| compound | space group | system | method | remark | result | observed |
|---|---|---|---|---|---|---|
| Sc<sub>5</sub>GaN<sub>6</sub> | C2/m, No. 12 | +2% biaxial strain in the (001) plane | HSE06 hybrid DFT | - | calculated smallest direct gap 2.395 eV; hole mass (harmonic mean over directions) 0.411 m_e; energy relative to the unstrained cell 13.51 meV/atom; mean in-plane stress, positive in tension 9.603 GPa | - |
| SnClF3 | Cmcm | at 4 GPa | r2SCAN+D3(BJ) | - | calculated smallest direct gap 2.831 eV | - |
| C<sub>38</sub>H<sub>52</sub>N<sub>2</sub>S<sub>2</sub> | P-1, No. 2 | - | vdW-DF-cx | - | calculated smallest direct gap 1.922 eV | - |
| MgB<sub>2</sub>GeN<sub>4</sub> | I-42m, No. 121 | - | DFT-LDA | - | calculated smallest direct gap 3.150 eV | - |
| tetragonal AgGaS<sub>2</sub> | - | - | vdW-DF2 | - | calculated smallest direct gap 0.618 eV | band gap 2.76 eV (chalcopyrite) |
| Li<sub>2</sub>Ba<sub>2</sub>BiSb | Imma, No. 74 | +2% biaxial strain in the (001) plane | GW (G₀W₀@r2SCAN) | - | calculated smallest direct gap 0.960 eV | - |
| HRhS<sub>2</sub> | Pmn2<sub>1</sub>, No. 31 | - | r2SCAN+rVV10 | - | calculated smallest direct gap 0.650 eV | - |
| MgAl<sub>2</sub>HfO<sub>6</sub> | R3, No. 146 | - | LAK | - | calculated smallest direct gap 6.141 eV | - |
| Li<sub>3</sub>SbS<sub>3</sub> | R-3, No. 148 | -2% biaxial strain in the (0001) plane | r2SCAN meta-GGA | - | calculated smallest direct gap 2.776 eV | - |
| In<sub>2</sub>AlSb<sub>2</sub>As | Cm, No. 8 | - | TPSSh | - | calculated smallest direct gap 0.704 eV | - |
| SrZrTi2O7 | C2 | - | HSE06 hybrid DFT | - | calculated smallest direct gap 5.672 eV | - |
| YBiO<sub>4</sub> | I4<sub>1</sub>/amd, No. 141 | -2.4% biaxial strain in the (001) plane | HSE06 hybrid DFT | - | calculated smallest direct gap 2.432 eV | - |
| Pb<sub>5</sub>CdSe<sub>6</sub> | P-3m1, No. 164 | at 2 GPa | PBE0-1/3 | - | calculated smallest direct gap 1.629 eV | - |
| C<sub>6</sub>H<sub>10</sub>N<sub>2</sub>O<sub>4</sub> | Ibam, No. 72 | at 4.5 GPa | r2SCANh | - | calculated smallest direct gap 2.234 eV | - |
| SiBr<sub>4</sub> | I-43m, No. 217 | at 0.5 GPa | rev-vdW-DF2 | - | calculated smallest direct gap 3.697 eV | - |
| C<sub>6</sub>H<sub>16</sub>O<sub>14</sub> | P-1, No. 2 | at 1 GPa | GW (G₀W₀@HSE06) | - | calculated smallest direct gap 8.911 eV | - |
| InAl<sub>5</sub>Sb<sub>6</sub> | Pm, No. 6 | -1% biaxial strain in the (001) plane | DFT-LDA | - | calculated smallest direct gap 1.045 eV | - |
| Li2CuSbS4 | Pc | -2% biaxial strain in the (001) plane | DFT-LDA | - | calculated smallest direct gap 0.945 eV | - |
| Ga<sub>2</sub>CS | I-42d, No. 122 | - | HSEsol | - | calculated smallest direct gap 2.397 eV; hole mass (harmonic mean over directions) 0.347 m_e | - |
| MgGeZnSe<sub>3</sub> | P3m1, No. 156 | - | HSE06 hybrid DFT | - | calculated smallest direct gap 1.567 eV | - |
| Ti<sub>3</sub>Pd<sub>3</sub>GeSi<sub>2</sub> | Imm2, No. 44 | - | DFT (PBEsol) | - | calculated smallest direct gap 0.913 eV | - |
| delafossite LaCuO<sub>2</sub> | - | +3% biaxial strain in the (11-20) plane | HSE06 hybrid DFT | - | calculated smallest direct gap 4.042 eV; energy relative to the unstrained cell 19.54 meV/atom; mean in-plane stress, positive in tension 5.616 GPa | - |
| ScAl6GaAs8 | P3m1 | - | DD-r2SCANH | - | calculated smallest direct gap 2.103 eV | - |
| SiO<sub>2</sub> | P1, No. 1 | - | evGW0@r2SCAN | - | calculated smallest direct gap 9.633 eV | SiO2 (P42/mnm): optical gap 8.75 eV (single crystal, 290 K, optical absorption threshold) |
| Tl<sub>6</sub>WO<sub>12</sub> | R-3, No. 148 | +2.25% shear strain between [11-20] and [0001] | DFT (PBEsol) | - | calculated smallest direct gap 0.211 eV | - |
| AgS<sub>2</sub>TaO<sub>7</sub> | Cmcm, No. 63 | +1.6% biaxial strain in the (100) plane, other dimensions held | rev-vdW-DF2 | - | calculated smallest direct gap 2.349 eV | - |
| Cd4BeS5 | R3m | - | evGW0@r2SCAN | - | calculated smallest direct gap 2.487 eV | - |
| BaPd<sub>2</sub>S<sub>4</sub> | P2<sub>1</sub>/m, No. 11 | +1.6% biaxial strain in the (001) plane | evGW0@PBEsol | - | calculated smallest direct gap 1.899 eV | - |
| CaZrTi2O7 | C2 | - | B1WC | - | calculated smallest direct gap 5.399 eV | - |
| SnPt<sub>2</sub>S<sub>2</sub>Se<sub>4</sub> | P3m1, No. 156 | +2.4% uniaxial strain along [1-100], other dimensions held | TASK | doubtful: the gap is so narrow that the bands may be crossed or inverted | calculated smallest direct gap 1.158 eV | - |
| CsAgCdS2 | P2/c | - | r2SCANh | - | calculated smallest direct gap 3.209 eV | CsAgCdS2 (alloy, I4/mmm): band gap 2.42 eV (diffuse reflectance) |
| Sn<sub>2</sub>Cd<sub>3</sub>Se<sub>4</sub>Te | Imm2, No. 44 | - | mBEEF | - | calculated smallest direct gap 0.957 eV | - |